Simulation summary

## monoclinic Al2B2As3P [Pm]
r2SCAN+D3(BJ)+SOC results
calculated band gap: 0.46 eV

## tetragonal CdSnS2 [P4/mmm]
HSE results
energy of formation: -0.47 eV/atom

## rhombohedral YRhH6 [R-3m]
HSE results
remark: doubtful: it includes the strain energy of another functional's geometry
energy of formation: -0.51 eV/atom

## cubic Ti3Ga [Pm-3n]
GGA-PBEsol results
volume: 15.7 Å³/atom
experiment: Ti3Ga (P63/mmc): volume 16.54 Å³/atom (diffraction)

## tetragonal Sc2MgZn [P4/mmm]
WC results
remark: doubtful
mean Fermi velocity: 1.969 10⁵ m/s

## orthorhombic Ni5Ge [Cmmm]
r²SCAN results
density of states within about 0.2 eV of the Fermi level: 0.840 states/eV per atom
spin polarisation near the Fermi level: -54.91 %
largest spin moment on one atom: 0.488 μB

## rhombohedral CdGa4P4Se [R3m], under +1.8% shear between [1-100] and [11-20]
GGA-PBEsol results
energy relative to the unstrained cell: 1.006 meV/atom
shear stress: 0.836 GPa

## monoclinic CsHS3 [P2_1]
PBE0 results
calculated smallest direct gap: 3.856 eV